r2SCAN+rVV10 predicts that GeSc2S4 in R3m has a calculated smallest direct gap of 1.117 eV. hybrid DFT (HSE06) gives PtPN in P213 a formation energy of -0.33 eV per atom. hybrid DFT (HSE06) gives SrPbS2 in R-3m (remark: without LO-TO splitting) a highest zone-center phonon of 246 cm⁻¹. vdW-DF2 predicts that Hf2ZrSe6 in Cm (remark: doubtful: it includes the strain energy of another functional's geometry) has a formation energy of -1.31 eV per atom. DFT-PBEsol predicts that LiCa2AsO in P4/mmm has an elastic constant C13 of 30.63 GPa, an elastic constant C33 of 119.1 GPa, an elastic constant C44 of 53.86 GPa, a Poisson's ratio (Hill average) of 0.183, a longitudinal speed of sound in a polycrystal of 6.445 km/s and a transverse speed of sound in a polycrystal of 4.013 km/s. MACE-MPA-0 (machine-learned potential) predicts that ordered Zn2Sn0.5Ge0.5O4 in C2/m has a volume of 11.6 Å³ per atom. DFT-PBEsol gives LaRuBiO6 in P312 a shear modulus (Hill average) of 47.22 GPa, a Young's modulus (Hill average) of 125.7 GPa, an elastic constant C11 of 220.7 GPa, an elastic constant C12 of 121.3 GPa, an elastic constant C13 of 90.91 GPa and an elastic constant C33 of 130.6 GPa. HISS predicts that TiFeO3 in Amm2 has a lowest optical phonon at the zone centre (negative if imaginary) of 79.25 cm⁻¹. HLE16 gives Li2MgHfSe4 in P2/m a hole mass (harmonic mean over directions) of 0.573 m_e. r2SCAN+D3(BJ)-ATM predicts that ordered Cu5Sn0.5Ge0.5 in C2/m has a calculated band gap of 0.00 eV. GW (G0W0 from r2SCAN) predicts that Zn3S2Se in Cmc21 has a calculated smallest direct gap of 3.313 eV. HSE03+SOC predicts that Ge3Si3C2 in Cm has a volume of 15.5 Å³ per atom. DFT-PBEsol gives Cu2HfSTe2 in C2/m a calculated smallest direct gap of 0.441 eV. DFT-PBEsol gives LiGaSeS in I212121 ((001)-plane biaxial strain: -0.75%) (remark: without LO-TO splitting) a highest zone-center phonon of 381 cm⁻¹. DFT (r2SCAN) gives ordered Ga0.2Sc0.4Al0.4N in C2 a volume of 12.1 Å³ per atom. AM05 gives molybdenum mononitride (MoN) in P63/mmc (uniaxial [0001] strain of +0.75%) a volume of 9.8 Å³ per atom. Experiment gives unstrained MoN (P63mc) a volume of 10.01 Å³/atom (diffraction).